First-principles data

HfTiSi4 (P2/c, #13) | PBEsol | lattice parameter a 4.844 angstrom | b-axis lattice constant 8.688 angstrom | lattice constant c 4.841 angstrom | density 6.326 g/cm³ | mean nearest-neighbor separation 2.554 angstrom | lattice parameter β (conventional cell) 119.2 deg
ScInN2, film with its surfaces parallel to the (110) planes, t_film ≈ 9 Å, surface ∥ parent {100}_cubic | PBEsol | valence band maximum below the vacuum level 3.88 eV
Na3In2CoO6 (C2/m, #12), nitrogen replacing oxygen (6-fold site), doped with 5.56% nitrogen | HSE06 | calculated electronic gap between occupied and empty levels 1.964 eV | M_tot per cell 1 μB | maximum spin magnetic moment on a single atom 0.475 μB
In2Ga3P5 (R3m, #160), (11-20) facet, 5.9 Å thick film | LDA | EA 5.02 eV
Ga4AlAs2P2Sb (Cm, #8) | r²SCAN+SOC (remark: doubtful: it includes the strain energy of another functional's geometry) | Ga4AlAs4Sb–Ga4AlP4Sb mixing energy (Cm endmembers as reference) 1.661 meV/atom
Ru2Al3 (I4/mmm) | LDA | D(E) averaged from about 0.2 eV below to about 0.2 eV above EF 0.260 states/eV per atom
VSn2PtS8 (P2, #3) | PBE+D3(BJ) (remark: doubtful: the cell's symmetry or starting geometry may have kept it from a lower structure) | ΔHf -0.55 eV/atom
CrMnTe2 (R3m, #160), (11-20) facet, 6.6 Å thick film | PBE | workfunction 4.71 eV
lonsdaleite-type tin | LDA | D(E) averaged from about 0.4 eV below to about 0.4 eV above EF 0.105 states/eV per atom
Ga2TeSe (R3m), sheet, 1 layer | PBEsol+D3 | energy of cleavage 0.33 J/m²
CuPt (P4/mmm, #123) | PBEsol | B0 226 GPa
WSTe (P-3m1, #164), neutral lithium in an interstitial position, -2.25% biaxial strain in the (0001) plane of the ordered structure, 24-atom supercell, referenced to the pure elements | PBE+D3(BJ) | ΔEf -1.06 eV
YAlGa2N4 (R-3m) | PBEsol | density 6.244 g/cm³ | mean nearest-neighbor separation 2.149 angstrom | mean Al–neighbor distance (6 nearest neighbors) 2.116 angstrom
BeZnSTe (Cm, #8) | PET-OMat-S (machine-learned potential) (remark: without LO-TO splitting) | top zone-centre optical mode 520 cm⁻¹
TaTiSi2 (Cmmm) | LDA | D(E) averaged from about 0.2 eV below to about 0.2 eV above EF 0.514 states/eV per atom
IrWO5 (Amm2, #38) | r2SCAN | lattice parameter a 3.760 angstrom | b-axis lattice constant 3.922 angstrom | lattice constant c 12.34 angstrom
1T-hafnium disulfide | LDA | cell volume per atom 20.7 Å³ per atom
niobium carbide (NbC) (F-43m, #216), (110) facet, 5.1 Å thick film | SevenNet-l3i5 (machine-learned potential) | surface energy σ 1.76 J/m² [measured: NbC (Fm-3m): mean surface energy 2.35 J/m²]
SnSi3 (P3m1, #156), (11-20) facet, H-passivated thin film, t = 4.1 Å | PBE | nucleus-to-nucleus film thickness excluding hydrogen atoms 2.150 angstrom | smallest separation between two non-hydrogen atoms 2.356 angstrom
berndtite (tin disulfide) (P-3m1, #164), 2D sheet, 1L | r²SCAN+rVV10 | EA 5.15 eV [measured: SnS2 (P-3m1): electron affinity 4.16 eV (single crystal, 300 K, slight surface contamination, possible band bending, XPS and IPES)]
xenotime YPO4 (I41/amd) | SevenNet-l3i5 (machine-learned potential) | ΔHf -3.03 eV/atom
HfZrTiN3 (Imm2, #44), (010) facet, 4.5 Å thick film | MACE-MPA-0 (machine-learned potential) | surface energy σ 1.36 J/m²
antiperovskite potassium auride oxide | PBEsol | calculated max. energy gap near EF 0.480 eV | calculated electronic gap between occupied and empty levels 0.480 eV
SnSi5 (P31m, #157), neutral hydrogen in an interstitial position, supercell size: 36 atoms | LDA | calculated electronic gap between occupied and empty levels 0.000 eV
YSc2AlN4 (Cm) | PBEsol | cell volume per atom 11.4 Å³ per atom
SrPbF4 (R-3m, #166) | PBEsol | direction-averaged hole mass mh (harmonic mean) 4.707 m₀ | Hill-averaged shear modulus GH 28.67 GPa | polycrystalline Young's modulus (Hill) 76.34 GPa | elastic stiffness constant C11 112.3 GPa | elastic stiffness constant C12 55.65 GPa
Sn2Si2SSe7 (P1) | PBE | ΔHf -0.40 eV/atom
fcc silver | PET-OMat-S (machine-learned potential) | cell volume per atom 17.9 Å³ per atom [measured: volume 17.06 Å³/atom (diffraction)]
Mg2AlB6 (P6/mmm, #191), neutral nitrogen in an interstitial position, 36-atom supercell, referenced to the pure elements | PBE (remark: doubtful: it includes the strain energy of another functional's geometry) | ΔEf 1.70 eV
LaCoSi (P4/nmm, #129), neutral hydrogen in an interstitial position, supercell size: 24 atoms | r2SCAN (remark: doubtful) | M_tot per cell 2.515 μB
2H-tungsten disulfide, 2D sheet, 1L | rev-vdW-DF2 | energy of cleavage 0.37 J/m²
rutile GeO2 (P42/mnm), (100) surface, 11.1 Å film | HSE06 | calculated band gap 3.86 eV [measured: bulk GeO2 (rutile, P42/mnm): band gap 4.68 eV]